Computed values

Crystal, Symmetry, System, Method, Remark, Result, measured
O5TiW, #31, -, DFT-PBE, -, theoretical smallest direct gap 1.630 eV, -
rock-salt GaP, #225, -, DFT-PBE, -, density of states within about 0.2 eV of the Fermi level 0.554 states/eV per atom; mean Fermi velocity 8.047 10⁵ m/s; shear modulus (Hill average) 31.12 GPa; Young's modulus (Hill average) 83.50 GPa; energy relative to the zinc blende structure 409.7 meV/atom; Poisson's ratio (Hill average) 0.342, "GaP (F-43m): shear modulus = 56.5 GPa, Young's modulus = 142 GPa, Poisson's ratio = 0.31 (single crystal)"
HfO8SiZr2, #121, -, HSE03, -, theoretical smallest direct gap 5.964 eV, -
O3PbSr, #140, -, vdW-DF-cx, doubtful: it includes the strain energy of another functional's geometry, formation energy -1.86 eV per atom, "O3PbSr (Pnma): formation enthalpy = -949.4 kJ/mol (powder, 298.15 K, isoperibol solution calorimetry in 6M HCl)"
AuNi3Sn4, #10, -, LAK, -, density of states within about 0.2 eV of the Fermi level 0.458 states/eV per atom, -
NiRu, #166, -0.8% biaxial strain in the (0001) plane, PET-OMat-S (machine-learned potential), -, "energy relative to the unstrained cell 2.663 meV/atom; mean in-plane stress, positive in tension -4.372 GPa", -
Cd2SeTe4Zn3, #160, at 1.5 GPa, B3LYP, -, theoretical band gap 1.70 eV, -
NbSi4W, #12, -0.75% uniaxial strain along [010], rev-vdW-DF2, -, theoretical band gap 0.00 eV, -
t-HfO2, -, "-3.6% biaxial strain in the (001) plane, other dimensions held", DFT-PBEsol, -, "mean in-plane stress, positive in tension -27.35 GPa", -
CuInNaS3, #44, -, DFT-PBE, -, density of states within about 0.2 eV of the Fermi level 0.424 states/eV per atom, -
GeO4Ti, #186, -, DFT (r2SCAN), -, density 2.265 g/cm³; mean distance to the nearest neighbour 1.743 Å; lattice constant a 5.764 Å; lattice constant c 9.400 Å; mean distance from the Ti site to its 4 nearest neighbours 1.796 Å, -
Eu2Ga10Pd, #139, -, PBE+U, -, lattice constant a 4.425 Å; lattice constant c 27.21 Å, -